Calculated properties

Formula; Symmetry; System; Method; Calculated energy gap [eV]; lab value
Ag3LiBr4; Pm-3m, No. 221; -; HSE06@PBE; 2.07; -
Ga2Y; P6/mmm, No. 191; -; LDA; 0.00; band gap 0 eV (C32, a metal, no gap)
rhombohedral Al4C3; -; P = 4 GPa; LDA (VWN); 1.32; Al4C3 (R-3m) at ambient pressure: band gap 3.0 eV (approximate value)
ZrNi2Si2; I4/mmm; -; LDA; 0.00; -
rock-salt SrS; -; uniaxially strained by -0.5% along [001]; HSE06@PBE; 3.46; unstrained SrS (Fm-3m): band gap 4.1 eV
fluorite-type SrCl2; Fm-3m; -3% uniaxial strain along [111]; HSE06@PBE; 6.73; unstrained SrCl2 (Fm-3m): band gap 7.5 eV
Al3BN2P2; P-4m2, No. 115; uniaxially strained by +2.4% along [001]; HSE06; 0.86; -
LiI; Fm-3m; -; PBEsol; 4.30; band gap 6.1 eV (rock salt, mostly low-temperature values)
Pt2Li; Fd-3m, No. 227; -; PBEsol; 0.00; -
rock-salt NbC; Fm-3m; -; SCAN; 0.00; band gap 0 eV (NaCl type, a metal, no gap)
half-Heusler ZnLiAs; F-43m, No. 216; -; HSE06@PBE; 1.55; band gap 1.5 eV (direct)
AlIn3P4; P-4m2, No. 115; -; PBEsol+D3; 1.05; AlIn3P4 (alloy, P63mc): band gap 2.05 eV (nanostructure, 300 K, cathodoluminescence)
Zr2CN; R3m; -; PBE; 0.00; -
Mg2BaSb2; P-3m1, No. 164; (0001) in-plane biaxial strain of +0.8%; mBJ; 1.30; -
D03 Ta3W; Fm-3m; -; PBEsol; 0.00; -
hexagonal LiO; P63/mmc; at 4.5 GPa; PW91; 2.30; LiO (P63/mmc) at ambient pressure: optical gap 3.0 eV (powder, 295 K, UV/Vis diffuse reflectance)